Calculated properties

compound & symmetry & case & measured & functional & remark & result \\
\hline
strontium titanate (SrTiO3) & P4mm, #99 & using the BaTiO3 cell parameters & unstrained SrTiO3 (cubic perovskite, Pm-3m): smallest direct gap 3.75 eV & DFT (PBE) & - & calculated Eg^dir 2.575 eV \\
Nb-Al compound NbAl5 & R-3c, #167 & - & - & PET-OMat-S (machine-learned potential) & - & lowest optical phonon frequency at Γ (imaginary shown as negative) 144.1 cm⁻¹ \\
Cd3GeIn2O8 & Cm, #8 & uniaxial strain ε = -1% along [100] & - & DFT-LDA & - & unit-cell edge length a 17.81 Å; b-axis lattice constant 3.363 Å; lattice parameter c 6.173 Å; density 6.938 g/cm^3; mean nearest-neighbor separation 2.018 Å; shortest bond length from O to its first coordination sphere 1.763 Å \\
magnesium zinc oxide MgZnO2 & R-3m, #166 & - & MgZnO2 (alloy, P63mc): band gap 4.5 eV (film) & DFT-LDA & - & calculated band gap 2.25 eV \\
I2KNaO8 & R-3m, #166 & - & - & DFT (PBEsol) & - & unit-cell edge length a 5.965 Å; lattice parameter c 19.89 Å; density 3.607 g/cm^3; mean nearest-neighbor separation 1.926 Å \\
Y3Sc2AlN6 & Cm & - & - & MACE-MPA-0 (machine-learned potential) & - & volume 12.8 Å³/atom \\
Hf-Fe-Pt compound Hf2FePt3 & R-3m, #166 & - & - & MACE-MPA-0 (machine-learned potential) & - & stiffness matrix element C44 69.87 GPa; isotropic Poisson ratio (VRH) 0.320; vL (polycrystal) 4.469 km s⁻¹; vt (polycrystal) 2.299 km s⁻¹; Debye temperature from elastic constants 299.9 K \\
LiCuVO4 & Imma & - & saturation moment per atom 0.1643 μB (single crystal, in a saturating field, along c, 1.3 K, pulsed-field magnetisation) & HSE06 hybrid DFT & - & net spin moment 0.14 μB/atom \\
copper(II) selenide (CuSe) & F-43m, #216 & using the CuS cell parameters & - & PET-MAD-S 1.6 (machine-learned potential) & - & bulk elastic modulus 167 GPa \\
TiOHCl & Pmm2 & -1.6% biaxial strain in the (001) plane & - & DFT (PBEsol) & - & largest H–ligand distance in the first coordination shell 0.996 Å; relative change in the (001) interplanar spacing 0.790 % \\
hexagonal diamond silicon & - & - & a = 3.8, c = 6.28 Å (Si(IV), hexagonal hP4, 293 K, metastable phase); Si (Fd-3m): density 2.3 g/cm³ (298 K, rounded value) & DFT (PBE) & - & density 2.275 g/cm^3; mean nearest-neighbor separation 2.366 Å; unit-cell edge length a 3.855 Å; lattice parameter c 6.371 Å; average Si-site bond length (4 nearest neighbors) 2.370 Å \\
C3Si6Sn & Cm, #8 & sheared by +3.6% between the [100] and [010] axes & - & DFT (PBEsol) & - & density of electronic states g(E) within roughly 0.2 eV on either side of the Fermi level 0.219 states/eV per atom; strain energy per atom 2.678 meV atom⁻¹; stress in shear 1.801 GPa \\
potassium sodium tungsten fluoride K2NaWF6 & Fm-3m, #225 & - & - & PW91 & doubtful: it includes the strain energy of another functional's geometry & E_f -2.53 eV atom⁻¹ \\
zinc cadmium telluride ZnCdTe2 & P-4m2, #115 & - & - & MACE-MPA-0 (machine-learned potential) & - & volume 33.2 Å³/atom \\
silver bismuth sulfide Ag3BiS3 & R3c, #161 & - & - & PET-OMat-S (machine-learned potential) & - & E_f -0.15 eV atom⁻¹ \\
InSSbTe2 & R3m, #160 & - & - & PBE+D3(BJ) & without LO-TO splitting & ω_max(Γ) 213 cm⁻¹ \\